revPBE gives Cd3Zn3Se3Te2S (space group Cm) a directional harmonic mean hole mass ⟨1/mh*⟩⁻¹ of 0.249 m₀ and a formation energy referenced to the R3m phases of CdZnSeTe and CdZnSeS of -3.305 meV atom⁻¹.
PBE predicts that the (111) surface of PdPt3 (space group Pm-3m) (4.6 Å film) has a work function of 5.5 eV.
LDA predicts that Pd2As3P (space group #1) (remark: doubtful: the gap is so narrow that the bands may be inverted) has a directional harmonic mean hole mass ⟨1/mh*⟩⁻¹ of 0.200 m₀.
LDA predicts that Ba3K (space group #194) has a formation energy of 0.1 eV atom⁻¹.
Experimentally, PbS (Fm-3m) has a volume of 26.06 Å³/atom (250 K, diffraction). PET-MAD-S 1.6 (machine-learned potential) gives galena (PbS) (space group Fm-3m) a mean atomic volume of 27 Å^3/atom.
As measured, TiO2 (phase not stated) has an electron affinity of 3.9 eV. PBEsol gives a (001) slab of TiO2(B) (18.8 Å slab) an electron affinity (EA) of 4.4 eV.
PBEsol predicts that AlGa2In3N6 (space group #8) has an electron band mass of 0.11 m₀.
rev-vdW-DF2 predicts that neutral antisite Te on the Hg sublattice (site 1 of 3) in Hg3Cd3STe5 (space group #8) (periodic cell with 36 atoms) has a computed HOMO-LUMO energy gap ΔEHL of 0.173 eV.
PBEsol+D3(BJ) predicts that Al4Sb2AsP (space group #111) has a directional harmonic mean hole mass ⟨1/mh*⟩⁻¹ of 0.192 m₀.
Experimentally, SiC (P63mc) has a band gap of 3.23 eV (4H, 300 K). PBEsol+D3 gives 4H-SiC a computed maximum gap around the Fermi energy of 2.106 eV and a computed HOMO-LUMO energy gap ΔEHL of 2.106 eV.
optB86b-vdW gives neutral antisite Se on the Te sublattice in Mo2SSe2Te (space group #156) (relative to the pure elements, supercell of 24 atoms) (remark: doubtful: it includes the strain energy of another functional's geometry) an energy of formation of -0.9 eV.
PBE predicts that BiSrBaSb5 (space group #123) (remark: doubtful: the cell and its end members may not have kept one structure) has a formation energy referenced to the P4/mmm phases of BaSrBi6 and BaSrSb6 of -1.309 meV atom⁻¹.
PBEsol predicts that Hf substituting for Ti (11-fold site) in Ti2Pd3Si2 (space group R3m) (1 in 8) has a substitution energy E_sub of -0.2 eV.
PBE predicts that a neutral W-site vacancy (next to 3 Ge and 7 Si) in W3GeSi5 (space group #42) (relative to the pure elements, supercell of 27 atoms) has an energy of formation of 2.5 eV.
PBE gives an Al-for-Hf substitution in HfZrO4 (space group #119) (1 out of 5) a lattice constant a of 3.996 Å, a lattice parameter c of 10.56 Å, an avg. dopant–NN distance (6 neighbors) of 1.954 Å and a ΔV_atom/V_atom of -2.587 %.
r2SCAN predicts that a neutral Sb-site vacancy in AlSb (periodic cell with 32 atoms) has a maximum site-projected spin moment of 0.051 μB.